Simulation summary

With PET-MAD-S 1.6 (machine-learned potential), we obtain for RuIrAgMo in P3m1 a C44 of 43.95 GPa, a Poisson's ratio (Voigt–Reuss–Hill average) of 0.336, a polycrystalline longitudinal sound velocity of 4.746 km s⁻¹, a transverse sound velocity v_t of the polycrystalline aggregate of 2.361 km s⁻¹ and an elastic Debye temperature θ_D of 320.0 K.
With PET-OMAD-S (machine-learned potential), we obtain for AlB2-type lutetium diboride in P6/mmm a C44 of 148.7 GPa, a Poisson's ratio (Voigt–Reuss–Hill average) of 0.197, a polycrystalline longitudinal sound velocity of 5.998 km s⁻¹, a transverse sound velocity v_t of the polycrystalline aggregate of 3.684 km s⁻¹ and an elastic Debye temperature θ_D of 545.5 K.
With PET-MAD-S 1.6 (machine-learned potential), we obtain for NbTa3 in P4/mmm a C44 of 40.32 GPa, a Poisson's ratio (Voigt–Reuss–Hill average) of 0.393, a polycrystalline longitudinal sound velocity of 3.389 km s⁻¹, a transverse sound velocity v_t of the polycrystalline aggregate of 1.424 km s⁻¹ and an elastic Debye temperature θ_D of 182.2 K. In experiments on Nb0.25Ta0.75 (alloy, Im-3m), the Debye temperature is 260 K.
With PET-OMAD-S (machine-learned potential), we obtain for HfTaNb2C4 in I-4m2 a C44 of 113.3 GPa, a Poisson's ratio (Voigt–Reuss–Hill average) of 0.265, a polycrystalline longitudinal sound velocity of 6.596 km s⁻¹, a transverse sound velocity v_t of the polycrystalline aggregate of 3.732 km s⁻¹ and an elastic Debye temperature θ_D of 551.3 K.
With MACE-MPA-0 (machine-learned potential), we obtain for PtAlCu2 in I-4m2 a C44 of 79.01 GPa, a Poisson's ratio (Voigt–Reuss–Hill average) of 0.352, a polycrystalline longitudinal sound velocity of 4.574 km s⁻¹, a transverse sound velocity v_t of the polycrystalline aggregate of 2.185 km s⁻¹ and an elastic Debye temperature θ_D of 308.7 K.
Calculations on geikielite (magnesium metatitanate) with PET-OMAD-S (machine-learned potential) yield a C44 of 81.70 GPa, a Poisson's ratio (Voigt–Reuss–Hill average) of 0.279, a polycrystalline longitudinal sound velocity of 8.527 km s⁻¹, a transverse sound velocity v_t of the polycrystalline aggregate of 4.721 km s⁻¹ and an elastic Debye temperature θ_D of 722.2 K. In the lab, it shows a longitudinal speed of sound of 8.38 km/s (ilmenite structure, polycrystal), a transverse speed of sound of 4.49 km/s (ilmenite structure, polycrystal) and a Debye temperature of 687 K (from elastic constants, from the density and sound velocities measured by Liebermann).
Calculations on rock-salt zirconium monophosphide with DFT-PBEsol yield a C44 of 47.28 GPa, a Poisson's ratio (Voigt–Reuss–Hill average) of 0.271, a polycrystalline longitudinal sound velocity of 6.704 km s⁻¹, a transverse sound velocity v_t of the polycrystalline aggregate of 3.760 km s⁻¹ and an elastic Debye temperature θ_D of 475.9 K.
With DFT-PBEsol, we obtain for rock-salt calcium monoselenide in Fm-3m a C44 of 27.41 GPa, a Poisson's ratio (Voigt–Reuss–Hill average) of 0.227, a polycrystalline longitudinal sound velocity of 5.028 km s⁻¹, a transverse sound velocity v_t of the polycrystalline aggregate of 2.989 km s⁻¹ and an elastic Debye temperature θ_D of 336.1 K.
Calculations on Zr2CB in P-3m1 with PET-OMat-S (machine-learned potential) yield a C44 of 157.6 GPa, a Poisson's ratio (Voigt–Reuss–Hill average) of 0.246, a polycrystalline longitudinal sound velocity of 7.395 km s⁻¹, a transverse sound velocity v_t of the polycrystalline aggregate of 4.289 km s⁻¹ and an elastic Debye temperature θ_D of 590.5 K.
Calculations on B1 tantalum monocarbide with DFT-PBEsol yield a C44 of 181.9 GPa, a Poisson's ratio (Voigt–Reuss–Hill average) of 0.229, a polycrystalline longitudinal sound velocity of 6.679 km s⁻¹, a transverse sound velocity v_t of the polycrystalline aggregate of 3.960 km s⁻¹ and an elastic Debye temperature θ_D of 587.6 K. As measured, it has a C44 of 153 GPa (B1, single crystal, ultrasonics), a Poisson's ratio of 0.24 (experiment of Brown et al. 1966) and a Debye temperature of 489 K (calorimetric, computed per mole of metal atoms only, low-temperature specific heat).
With Stillinger-Weber (force field), we obtain for Cd2HgSSe2 in I-4m2 a C44 of 33.23 GPa, a Poisson's ratio (Voigt–Reuss–Hill average) of 0.276, a polycrystalline longitudinal sound velocity of 3.855 km s⁻¹, a transverse sound velocity v_t of the polycrystalline aggregate of 2.146 km s⁻¹ and an elastic Debye temperature θ_D of 237.5 K.
Calculations on Hf2ZrC2N in P-3m1 with SevenNet-l3i5 (machine-learned potential) yield a C44 of 144.5 GPa, a Poisson's ratio (Voigt–Reuss–Hill average) of 0.252, a polycrystalline longitudinal sound velocity of 6.263 km s⁻¹, a transverse sound velocity v_t of the polycrystalline aggregate of 3.606 km s⁻¹ and an elastic Debye temperature θ_D of 513.0 K.